Calculated properties

compound & space group & system & functional & remark & result & measured \\
\hline
NdGaO3 & Pnma & - & BLYP & - & formation energy -2.64 eV per atom & - \\
willemite (zinc silicate) & - & - & r²SCAN+D4 & - & mean atomic volume 12.3 Å^3/atom & volume = 12.52 Å³/atom (diffraction) \\
Al₂Li₃ & R3̄m & - & PET-OMat (a learned potential that was trained on PBE), at its own relaxed structure and not DFT's & - & formation energy -0.19 eV per atom & - \\
orthoferrite SmFeO3 & Pnma & on the r2SCAN+U structure & PBEsol+DMFT at 600 K, paramagnetic & 4f levels left out & calculated band gap Eg 3.10 eV & optical gap = 2.06 eV \\
nickel(II) oxide & Fm3̄m & - & r²SCAN+D3 & D3 may have made this false; without LO-TO splitting & maximum zone-center phonon frequency (no LO-TO splitting) 391 cm⁻¹ & highest zone-centre phonon = 399 cm⁻¹ (at room temperature, by infrared reflectivity, on a single crystal) \\
lithium thiogermanate & Pnma & - & DFT (r2SCAN) & - & mean atomic volume 18.7 Å^3/atom & volume = 18.59 Å³/atom (diffraction) \\
CsCl-type PdLu & - & - & optB86b-vdW & - & magnetic moment 0.00 Bohr magnetons per atom & - \\
bcc tantalum metal & - & - & BLYP & - & bulk modulus B0 183 GPa & bulk modulus = 194.2 GPa (shock wave) \\
Na2Ta4O11 & R-3c & - & rev-vdW-DF2 & - & formation energy -2.89 eV per atom & - \\
perovskite rubidium cobalt fluoride & - & - & rVV10 & - & spin moment per Co atom 2.50 μ_B & RbCoF3 (phase not stated): ordered moment = 3 μB (for Co, 4.2 K) \\
CaAl2Si2O7(OH)2·H2O & Cmcm & - & MS2 & - & mean atomic volume 8.9 Å^3/atom & volume = 8.88 Å³/atom (295 K, diffraction) \\
AlB2-type titanium diboride & - & - & PBE0 & - & bulk modulus B0 276 GPa & bulk modulus = 250 GPa (single crystal, 300 K, rectangular parallelepiped resonance) \\
AlTa₄C₃ MAX phase & - & - & DFT (r2SCAN) & - & orientation-averaged shear modulus G 158 GPa; isotropic Young's modulus 392 GPa; effective isotropic Poisson ratio 0.240; c11 486 GPa; c12 136 GPa; c13 143 GPa & shear modulus = 132 GPa, Young's modulus = 324 GPa, Poisson's ratio = 0.23 (β) \\
CsCl-type thallium(I) bromide & Pm3̄m & - & SCAN & without LO-TO splitting & maximum zone-center phonon frequency (no LO-TO splitting) 33 cm⁻¹ & zone-centre TO phonon = 43 cm⁻¹ (infrared reflectivity oscillator fit) \\
beryllium & P6₃/mmc & - & vdW-DF-cx & - & a-axis lattice constant 2.275 angstrom; cell length c 3.575 angstrom & a = 2.286, c = 3.584 Å (hcp) \\
rutile (titania) & - & - & r²SCAN0 & - & mean atomic volume 10.2 Å^3/atom & volume = 10.38 Å³/atom (diffraction) \\
hcp hafnium & - & - & vdW-DF3-opt2 & - & mean atomic volume 21.8 Å^3/atom & volume = 22.38 Å³/atom (diffraction) \\
PdK₂Se₁₀ & Pbam & - & PBE+D3 & - & formation energy -0.37 eV per atom & - \\
ilmenite NiTiO3 & R-3 & on the r2SCAN+D4 structure & hybrid DFT (HSE06) & on the structure from r²SCAN+D4 & ε∞ 5.17 & - \\
rock-salt RbF & Fm-3m & - & DFT (r2SCAN) & - & formation energy -2.86 eV per atom & formation enthalpy = -558 kJ/mol (298 K, thermochemical tables) \\
Ba3Sr2Ti5O15 & C2/m & on the r2SCAN+rVV10 structure & DFT (r2SCAN) & of the electrons alone, at long wavelengths & refractive index (RI) 2.42; birefringence δ 0.00259 & Ba0.6Sr0.4TiO3 (alloy, Pm-3m): refractive index = 2.25 (film, at 800 nm, Mn-doped) \\
Tl3VS4 & I-43m & - & OFR2 & - & calculated minimum direct band gap 2.01 eV & band gap = 1.76 eV (cubic, photoconductivity) \\
A-type Pr2O3 & P-3m1 & - & r²SCANh & 4f levels left out & calculated band gap Eg 4.98 eV & band gap = 3.5 eV (optical spectra) \\
beryl (Be₃Al₂Si₆O₁₈) & - & - & MS2 & - & formation energy -2.90 eV per atom & formation enthalpy = -9007 kJ/mol (beryl, 298 K) \\
TlAsSe₂ & P2₁/c & - & r²SCAN+rVV10 & - & formation energy -0.28 eV per atom & - \\
MnV2O4 & Fd-3m & - & hybrid DFT (HSE06) & - & formation energy -2.59 eV per atom & - \\
2H-tin(IV) sulfide & P3̄m1 & - & r²SCAN, corrected for spin-orbit coupling & - & formation energy -0.49 eV per atom & formation enthalpy = -167.4 kJ/mol (298 K) \\
chromium(III) oxychloride & Pmmn & - & hybrid DFT (HSE06) & - & calculated minimum direct band gap 3.58 eV & band gap = 2.8 eV \\
rubidium titanyl phosphate & Pna2₁ & - & hybrid DFT (HSE06) & - & formation energy -2.73 eV per atom & - \\
zirconium(IV) chloride & P2/c & - & SCAN & - & mean atomic volume 28.5 Å^3/atom & volume = 27.82 Å³/atom (diffraction) \\
marokite (Mn₂CaO₄) & - & - & r²SCANh & - & a-axis lattice constant 3.153 angstrom; b-axis length 9.943 angstrom; cell length c 9.655 angstrom & a = 3.149, b = 9.98, c = 9.66 Å (280 K, diffraction, on the paper's own axes) \\
MoAg₂I₄O₁₄ & C2/c & - & revPBE+D3 & - & a-axis lattice constant 12.480 angstrom; b-axis length 5.801 angstrom; cell length c 17.498 angstrom; ∠(a, c) 98.97 deg & - \\